Calculated properties

| Compound | Symmetry | System | Functional | Remark | Result | expt. |
|---|---|---|---|---|---|---|
| Ba2O9PbScTi2 | P-3m1, no. 164 | - | GGA-PBEsol | - | E_f -2.86 eV/atom | - |
| fcc Fe | Fm-3m, no. 225 | -1.5% uniaxial strain along [110] | MS-B86bl | - | volume 12.0 Å³ per atom | unstrained Fe (Fm-3m): volume = 11.89 Å³/atom (diffraction) |
| AgAu6Pt | I4/mmm, no. 139 | +2.25% biaxial strain in the (110) plane | HSE06 | doubtful | electronic density of states near the Fermi level (within about 0.2 eV) 0.237 states/eV per atom | - |
| In2MgO4 | Cmce, no. 64 | - | LAK | - | calculated electronic band gap 1.53 eV | - |
| Al2CNY6 | P4/mmm, no. 123 | - | OFR2 | - | volume 22.1 Å³ per atom | - |
| As2Bi6In3Sb | C2/m, no. 12 | - | WC | - | electronic density of states near the Fermi level (within about 0.4 eV) 0.546 states/eV per atom | - |
| C9H8BrNO2 | P-1, no. 2 | at 4 GPa | r²SCANh | - | calculated direct band gap 2.398 eV | - |
| Mo7Ni | Im-3m, no. 229 | - | PET-OMat-S (machine-learned potential) | - | wavenumber of the lowest-lying optical phonon at the Brillouin zone centre (negative if imaginary) -35.55 1/cm | - |
| UIr2Ge2 | I4/mmm | +3% biaxial strain in the (001) plane | v2-sregTM | not the ground state | electronic density of states near the Fermi level (within about 0.2 eV) 1.078 states/eV per atom; electron spin polarization in an energy window around E_F 60.35 %; maximum atom-resolved spin moment 2.329 μB | - |
| B19 AuTi | Pmma, no. 51 | -1.5% uniaxial strain along [010] | r²SCAN | - | first-shell Au bond distance (max.) 2.939 Å; average lateral strain 0.506 % | - |
| AgRu | Pm-3m, no. 221 | - | MS2 | - | calculated electronic band gap 0.00 eV | - |
| F6GeZn | P-31c, no. 163 | - | r²SCAN | - | m_e* 0.51 m_e | - |
| Fe13Ge3 | Pm-3m, no. 221 | -0.75% uniaxial strain along [110] | GGA-PBEsol | - | calculated electronic band gap 0.00 eV | - |
| MgNi4Ti | F-43m, no. 216 | - | SevenNet-l3i5 (machine-learned potential) | - | G_VRH 62.74 GPa; Young's modulus E in the Hill approximation 168.7 GPa; elastic constant C11 240.7 GPa; elastic constant C12 150.4 GPa; elastic constant C44 78.18 GPa; ν_VRH 0.344 | - |
| CuPt4Zn3 | I4/mmm, no. 139 | -3% biaxial strain in the (110) plane | r²SCAN | - | volume 13.6 Å³ per atom | - |
| Fe4MgTi3 | R-3m, no. 166 | - | LDA | - | magnetic moment per atom 0.18 μB/atom | - |
| ordered Mn2Ga0.5Al0.5 | Cmmm, no. 65 | - | GGA-PBEsol | - | E_f -0.23 eV/atom | - |
| HfPtS8Sn2 | P3m1, no. 156 | - | LDA | - | volume 20.6 Å³ per atom | - |
| CdSnBi2 | Fm-3m | at 6 GPa | HSE06 | - | calculated electronic band gap 0.00 eV | - |
| B2 AlIr | Pm-3m, no. 221 | +1.5% biaxial strain in the (111) plane | HSE06 | - | calculated electronic band gap 0.00 eV | - |
| CdMgS2Se4Zn4 | P1, no. 1 | - | GGA-PBEsol | - | m_h* (harmonic average over directions) 0.303 m_e | - |
| AlYAu2 | Fm-3m | - | r²SCAN | - | electronic density of states near the Fermi level (within about 0.2 eV) 0.400 states/eV per atom; mean magnitude of the group velocity on the Fermi surface 8.471 10⁵ m/s; elastic constant C11 135.0 GPa; elastic constant C12 98.23 GPa; elastic constant C44 -10.57 GPa | - |
| AsGa2In3P4 | I-4m2, no. 119 | - | vdW-DF-cx | - | calculated direct band gap 0.613 eV | - |
| AlAs6In6P | R3m, no. 160 | -3% biaxial strain in the (0001) plane, other dimensions held | HSE06 | - | mean nearest-neighbour (NN) spacing 2.525 Å; minimum distance from As to its nearest neighbors 2.488 Å; first-shell As bond distance (max.) 2.612 Å | - |
| AsS | F-43m, no. 216 | - | r²SCAN+D3(BJ) | - | electronic density of states near the Fermi level (within about 0.2 eV) 0.601 states/eV per atom; mean magnitude of the group velocity on the Fermi surface 7.307 10⁵ m/s; total energy with respect to the C2/c structure 774.4 meV atom⁻¹ | - |
| AlPt2Ti | P4/mmm, no. 123 | - | v2-sregTM | - | electronic density of states near the Fermi level (within about 0.2 eV) 0.739 states/eV per atom; mean magnitude of the group velocity on the Fermi surface 3.540 10⁵ m/s | - |
| BiPd6Zr | P4/mmm, no. 123 | - | SevenNet-0 (machine-learned potential) | - | E_f -0.53 eV/atom | - |
| NbS2 | - | sheet | GGA-PBEsol | - | workfunction 5.33 eV | - |
| HfSe8Ti2Zr | - | freestanding sheet, +1% uniaxial strain in its plane, at right angles to a shortest lattice vector, other dimensions held | TASK | - | electron affinity 5.21 eV | - |
| AgAl4Co3 | Im-3m, no. 229 | - | PBEsol+DMFT | - | calculated electronic band gap 0.00 eV | - |
| Co3IrNa4Te8 | R-3m, no. 166 | on the lattice of Ag4Co3IrTe8 | r²SCAN | doubtful: the gap is so narrow that the bands may be crossed or inverted | calculated electronic band gap 0.04 eV | - |
| Ga2GePbY3 | Cm, no. 8 | - | r²SCAN | - | density 6.821 g/cm³; mean nearest-neighbour (NN) spacing 2.743 Å; lattice parameter along the a axis 11.07 Å; lattice constant b 4.253 Å; unit cell dimension c 7.772 Å; lattice parameter β (conventional cell) 114.1 degrees | - |